Computed values

As measured, Ti2Ag (I4/mmm) has a formation enthalpy of -6.901 kJ/mol (powder, direct synthesis calorimetry).
Q: What does B3LYP give for Ti2Ag in I4/mmm, #139?
A: The formation enthalpy is -0.04 eV per atom.

Task: estimate the r2SCAN result for Ba5Ge2As in I4/mcm, #140.
Answer: formation enthalpy -0.84 eV per atom